Calculated properties

Cd6S3Se2Te (Cm, monoclinic), uniaxial [001] strain of -1.5%, laterally clamped | PBE+D4 | computed electronic band gap 0.58 eV
Fe2CoNi5 (Pmmm, orthorhombic), -1.6% equibiaxial strain in (100) | MEAM (force field) | average volume per atom 11.1 Å³/atom
ordered In0.75Ga0.25P (Amm2, orthorhombic), in the In3GaAs4 lattice | PBEsol | incompressibility 37 GPa
ordered Ge0.5Si0.5S2 (I-4, tetragonal), ε_[110] = +3.6%, uniaxial | WC | elastic strain energy 1.669 meV/atom | uniaxial stress σ (positive in tension) 0.641 GPa
PdCo3 (P-6m2) | PBE (remark: without LO-TO splitting) | ω_max(Γ) 276 cm⁻¹
fcc Ag | LDA | average volume per atom 16.2 Å³/atom; vs experimental value: volume 16.87 Å³/atom (diffraction)
cubic LaFeO3, at 2 GPa | PBEsol | net spin moment 0.53 μB per atom; vs experimental value: LaFeO3 (orthorhombic perovskite, Pnma) at ambient pressure: saturation moment per atom 0.0088 μB (single crystal, in a saturating field, weak ferromagnetic moment of canted antiferromagnet)
Ga2AlSb3 (I-4m2, tetragonal), -3% (001) biaxial strain, out-of-plane dimension fixed | PBEsol | elastic strain energy 21.32 meV/atom | mean biaxial stress (tension positive) -4.136 GPa
YHo3N4 (Pm-3m) | SevenNet-l3i5 (machine-learned potential) | average volume per atom 14.6 Å³/atom
GaBN2 (P-62m) | LDA | hole eff. mass (directional harmonic avg.) 1.114 m_e
YRu3Si2 (P6/mmm, hexagonal) | r²SCAN (remark: doubtful: it includes the strain energy of another functional's geometry) | formation energy from the elements -0.68 eV per atom
SbI3Cl8 (P-1, triclinic), ε_[100] = -0.5%, uniaxial | optB88-vdW (remark: doubtful) | hole eff. mass (directional harmonic avg.) 2.956 m_e
CuF2, atomically thin sheet | PBE | ionization potential (IP) 7.61 eV
InSe, atomically thin sheet, biaxially strained in plane by +1.5% | PBEsol | electron affinity 4.54 eV
ordered Mg0.5Cd0.25Zn0.25O (P4/mmm, tetragonal), +3% equibiaxial strain in (001) | PBEsol (remark: without LO-TO splitting) | ω_max(Γ) 614 cm⁻¹
L12 Pt3Ag (Pm-3m) | PBEsol | DOS within ~0.2 eV of E_F 0.887 states/eV per atom
MgAl2ZrO6 (R32) | LDA | hole eff. mass (directional harmonic avg.) 0.872 m_e
Sb2FeGaO6 (R3, rhombohedral) | WC | net spin moment 0.50 μB per atom
CsFe2SiAs (I4mm), spins alternating (100) planes | SCAN | net spin moment 0.00 μB per atom
KBiS2 (Imma, orthorhombic) | r²SCAN | average volume per atom 26.4 Å³/atom; vs experimental value: KBiS2 (R-3m): volume 27.18 Å³/atom (293 K, diffraction)
ordered InSe0.75S0.25 (P3m1, trigonal) | r²SCAN+D3(BJ) (remark: without LO-TO splitting) | ω_max(Γ) 269 cm⁻¹
ordered PbHf0.5Zr0.5O3 (Pmm2, orthorhombic), in the Pb2HfTiO6 lattice | PBE | computed smallest direct gap 2.767 eV
NbWCN (P3m1), +2.4% biaxial strain in the (0001) plane | WC | DOS within ~0.4 eV of E_F 0.411 states/eV per atom
ordered Hf0.5Zr0.5Se2 (P-3m1, trigonal) | HSE06@PBE | computed smallest direct gap 2.104 eV